Pd3Pb2Te2 (Pmmn): calculated and measured properties

Volume
- calculated, PBE: 24.79 Å³/atom
- calculated, r2SCAN+rVV10: 23.62 Å³/atom
- calculated, r2SCAN: 24.49 Å³/atom
- lab: 23.04 Å³/atom (diffraction)

Density
- calculated, r2SCAN: 9.58 g/cm³
- calculated, PBE: 9.46 g/cm³
- calculated, r2SCAN+rVV10: 9.93 g/cm³
- lab: 10.18 g/cm³ (pašavaite, calculated from X-ray cell)
- lab: 9.9 g/cm³ (pašavaite, directly measured, synthetic)